MgCdZnTe₃ (P6₃mc, no. 186)
functional: PET-OMAD-S (machine-learned potential)
formation energy: -0.52 eV/atom

Li₄TaNb₃O₁₂ (R3, no. 146)
functional: LDA
remark: doubtful: it includes the strain energy of another functional's geometry
formation energy: -2.98 eV/atom

CdZnSnO₄ (Pmma, no. 51)
functional: MACE-MPA-0+D3(BJ) (machine-learned potential)
formation energy: -1.62 eV/atom

VPBr (P6₃mc, no. 186), isolated sheet, layer count 1
functional: PBE+D3(BJ)
formation energy: -0.30 eV/atom

CdHgS2 (P3m1)
functional: LDA
remark: doubtful: it includes the strain energy of another functional's geometry
formation energy: -0.46 eV/atom

YAl₄N₅ (C2/m, no. 12)
functional: PBE
remark: doubtful: it includes the strain energy of another functional's geometry
formation energy: -1.12 eV/atom

NbW (Cmmm, no. 65)
functional: SevenNet-0 (machine-learned potential)
formation energy: -0.13 eV/atom

alpha-tungstia (P4/nmm, no. 129)
functional: LDA
remark: doubtful: it includes the strain energy of another functional's geometry
formation energy: -2.48 eV/atom
expt.: WO3 (P21/c): formation enthalpy -842.9 kJ/mol

Zr₃Ru₃VSi₂ (P-62m, no. 189)
functional: PET-MAD-S 1.6 (machine-learned potential)
formation energy: -0.77 eV/atom

Ge₂BiSb₃Te₈ (Pm, no. 6)
functional: PBE
formation energy: 0.00 eV/atom

Zr3C2N (Immm)
functional: WC
remark: doubtful: it includes the strain energy of another functional's geometry
formation energy: -1.33 eV/atom

TiWTa₄Al₁₈ (Cmmm, no. 65)
functional: r2SCAN
formation energy: -0.35 eV/atom

rubidium graphite (P6/mmm, no. 191)
functional: LDA
formation energy: -0.06 eV/atom
expt.: RbC8 (Fddd): formation enthalpy -47.8 kJ/mol

tin(II) tungstate (I4₁md, no. 109)
functional: LDA
remark: doubtful: it includes the strain energy of another functional's geometry
formation energy: -2.06 eV/atom
expt.: SnWO4 (phase not stated): formation enthalpy -1163 kJ/mol (298 K)

Cs4Ag3AuO4 (Fmm2)
functional: PBE+D3(BJ)
formation energy: -0.88 eV/atom

WTiO₄ (Cmmm, no. 65)
functional: r2SCAN
formation energy: -2.62 eV/atom

MgZnO₂ (P4/mmm, no. 123)
functional: PBE
formation energy: -1.99 eV/atom

Ga₃AlAs₃N (Pm, no. 6)
functional: PBEsol
formation energy: -0.28 eV/atom

yttrium orthoscandate (P3m1, no. 156)
functional: PBE
formation energy: -3.45 eV/atom

In4GaSb3P2 (Imm2)
functional: PET-OMAD-S (machine-learned potential)
formation energy: -0.12 eV/atom

PdTa₂Se₅ (Cmcm, no. 63), isolated sheet, layer count 1
functional: PET-OMat-S (machine-learned potential)
remark: doubtful: it includes the strain energy of another functional's geometry
formation energy: -0.71 eV/atom

ScInAl₂N₄ (P2/m, no. 10)
functional: LDA
remark: doubtful: it includes the strain energy of another functional's geometry
formation energy: -1.31 eV/atom

stibioclaudetite (SbAsO₃)
functional: PBE+D3(BJ)
formation energy: -1.24 eV/atom

CdAs (Pbca)
functional: SevenNet-l3i5+D3(BJ) (machine-learned potential)
formation energy: -0.06 eV/atom